DFT results

Al4As3Sb in Cm, In substituting for Al (site 3 of 6), 1 in 24 by r2SCAN meta-GGA → lattice parameter a 13.51 Å, length of lattice vector b 8.210 Å, cell length c 9.802 Å, avg. dopant–NN distance (4 neighbors) 2.659 Å, per-atom volume change ΔV/V0 0.874 %
As7 In8 P1 in Pmm2 by r2SCAN meta-GGA → lattice parameter a 4.305 Å, length of lattice vector b 8.611 Å, cell length c 12.14 Å
Cu1 Ga1 Rh1 Ta1 in F-43m by r2SCAN meta-GGA → lattice parameter a 6.124 Å
Ca1 Ge3 Rh1 in I4mm by r2SCAN meta-GGA → lattice parameter a 4.384 Å, cell length c 10.05 Å
Ag3Cu2 in R-3m, Pb substituting for Ag (next to 12 Ag), 1 in 21 by r2SCAN meta-GGA → lattice parameter a 2.825 Å, cell length c 33.47 Å, avg. dopant–NN distance (12 neighbors) 2.956 Å, per-atom volume change ΔV/V0 2.010 %
Co1 Pt5 in Amm2, Ni at the Pt position (site 3 of 5), 1-in-30 replacement by DFT (PBEsol) → lattice parameter a 4.522 Å, length of lattice vector b 2.712 Å, cell length c 14.09 Å, avg. dopant–NN distance (12 neighbors) 2.680 Å, per-atom volume change ΔV/V0 -0.888 %
Ca1 Ge2 In2 in P-3m1 by r2SCAN meta-GGA → lattice parameter a 4.443 Å, cell length c 7.332 Å
Au1 Ca1 Si3 Sr1 in Fmmm by r2SCAN meta-GGA → lattice parameter a 8.293 Å, length of lattice vector b 9.058 Å, cell length c 14.35 Å
Co2 Cr1 Zn2 in I4/mmm, Mn at the Cr position, 1-in-5 replacement by r2SCAN meta-GGA → lattice parameter a 2.575 Å, cell length c 17.36 Å, avg. dopant–NN distance (12 neighbors) 2.447 Å, per-atom volume change ΔV/V0 -0.349 %
Ir1 Pt2, slab model of the (10-10) surface, ~12 Å thick ({211} of the parent cubic lattice) by DFT (PBEsol) → lattice parameter a 2.761 Å, length of lattice vector b 6.680 Å, average nearest-neighbor distance 2.667 Å, vertical height h between the lowest and highest atoms 10.92 Å
C15 TiCr2, Mn at the Ti position, 1-in-8 replacement by r2SCAN meta-GGA → lattice parameter a 6.806 Å, avg. dopant–NN distance (16 neighbors) 2.849 Å, per-atom volume change ΔV/V0 -0.774 %
Cd2 Pb5 Se2 Te5 in Cm, Sb at the Te position (site 4 of 5), 1-in-15 replacement by r2SCAN meta-GGA → lattice parameter a 7.709 Å, length of lattice vector b 4.448 Å, cell length c 25.56 Å, avg. dopant–NN distance (6 neighbors) 3.084 Å, per-atom volume change ΔV/V0 -0.401 %
Au3 Rb1 Si1 in R3, Pb at the Si position, 1-in-7 replacement by r2SCAN meta-GGA → lattice parameter a 6.868 Å, cell length c 8.904 Å, avg. dopant–NN distance (6 neighbors) 2.830 Å, per-atom volume change ΔV/V0 3.447 %
Hf1 S1 Se3 Ti1, vanadium at the Ti position in a sheet, 1-in-6 replacement by r2SCAN meta-GGA → lattice parameter a 3.628 Å, length of lattice vector b 6.280 Å, vertical height h between the lowest and highest atoms 3.184 Å, avg. dopant–NN distance (6 neighbors) 2.527 Å, relative change in area per atom -0.756 %
Ge5 Si2 Sn1 in Pmm2, Sb at the Sn position, 1-in-4 replacement by r2SCAN meta-GGA → lattice parameter a 4.057 Å, length of lattice vector b 8.102 Å, cell length c 5.732 Å, avg. dopant–NN distance (4 neighbors) 2.631 Å, per-atom volume change ΔV/V0 0.441 %
β-cobalt aluminide, As at the Al position, x_As = 6.25% by r2SCAN meta-GGA → lattice parameter a 2.829 Å, avg. dopant–NN distance (8 neighbors) 2.409 Å, per-atom volume change ΔV/V0 0.870 %
L10 AuCu in P4/mmm, V substituting for Cu, 1 in 16 by r2SCAN meta-GGA → lattice parameter a 2.862 Å, cell length c 3.579 Å, avg. dopant–NN distance (12 neighbors) 2.770 Å, per-atom volume change ΔV/V0 0.903 %
Ba3 Po1 Se2 in P-3m1 by HSE06 hybrid DFT → lattice parameter a 4.807 Å, cell length c 11.85 Å, ρ 5.454 g/cm^3, average nearest-neighbor distance 3.377 Å, smallest interatomic separation 3.346 Å
La8Ge3Se5 in R-3m by r2SCAN meta-GGA → lattice parameter a 8.765 Å, cell length c 21.43 Å
filled beta-Mn-type Mo3Pd2N, S at the N position, 1-in-4 replacement by r2SCAN meta-GGA → lattice parameter a 6.903 Å, avg. dopant–NN distance (6 neighbors) 2.328 Å, per-atom volume change ΔV/V0 3.540 %
Cu3 S4 Sb1 in Pmn2_1, Hg at the Cu position (site 1 of 2), 1-in-12 replacement by r2SCAN meta-GGA → lattice parameter a 7.603 Å, length of lattice vector b 6.583 Å, cell length c 6.363 Å, avg. dopant–NN distance (4 neighbors) 2.571 Å, per-atom volume change ΔV/V0 2.860 %
C3 Fe1 Sc3 in Cmcm, Os at the Fe position, 1-in-4 replacement by r2SCAN meta-GGA → lattice parameter a 8.136 Å, length of lattice vector b 9.678 Å, cell length c 4.697 Å, avg. dopant–NN distance (3 neighbors) 1.894 Å, per-atom volume change ΔV/V0 1.553 %
SO3 in P21/c by r²SCAN+D3(BJ) (remark: doubtful) → lattice parameter a 6.095 Å, cell length c 8.956 Å [experiment: a = 6.2, b = 4.06, c = 9.31 Å (X-ray diffraction, on the paper's own axes)]
Al1 Cu2 Sc1 in Fm-3m by r2SCAN meta-GGA → lattice parameter a 6.165 Å [experiment: a = 6.199 Å]